Computed values

At the HSE06 level, Ga$_2$NAs in P3m1 (-1.2% (0001) biaxial strain) shows a computed energy band gap of 0.00 eV.
According to r2SCAN, Ag in Fm$\bar{3}$m has an average volume per atom of 17.3 Å³/atom. As measured, it has a volume of 16.87 Å³/atom (diffraction).
At the rev-vdW-DF2 level, PbGeO$_2$ in P4/nmm shows an average volume per atom of 17.6 Å³/atom.
At the HSE06@PBE level, LiNO₃ in R3̄c, #167 (+2.25% uniaxial strain along [11-20], other dimensions held) shows a computed energy band gap of 5.21 eV.
According to rev-vdW-DF2, PdTe2 in P63/mmc has a crystal density of 7.787 g/cm³, an average nearest-neighbor distance ⟨d$_{NN}$⟩ of 2.734 Å, an a of 3.875 Å, a lattice parameter c of 11.86 Å and a shortest interatomic distance involving Pd of 2.734 Å. Experimentally, PdTe2 (Cd(OH)2 (C6) type, P-3m1) has a density of 8.33 g/cm³ (single crystal, pycnometry).
At the vdW-DF-C09 level, Zr$_4$WC$_5$ in R$\bar{3}$m (-1% (0001) biaxial strain) shows an average volume per atom of 12.1 Å³/atom.
At the PW91 level, TiC$_2$O$_6$ in C222 shows an electron band mass of 1.97 m₀.
According to LDA, Fe$_5$Co$_3$Pt$_2$ in P4/mmm (-3% biaxial strain parallel to (001), zero out-of-plane strain) has a net magnetization of 1.80 μ_B/atom.
According to PBEsol, In$_2$Ga in Fmmm (Fmmm-type ordering) has a mean density of states in a window of roughly ±0.4 eV centred on E$_F$ of 0.426 states/eV per atom.
According to MACE-MPA-0 (machine-learned potential), ordered Ba$_{0.5}$Ca$_{0.5}$Zr$_{0.5}$Ti$_{0.5}$O$_3$ in F$\bar{4}$3m has an average volume per atom of 13.6 Å³/atom.
According to rev-vdW-DF2, Ge$_3$N$_4$ in I$\bar{4}$3d has an average volume per atom of 11.7 Å³/atom.
According to PBE, TiMoC in P3m1 (-0.5% uniaxial strain along [0001]) has an average volume per atom of 12.7 Å³/atom.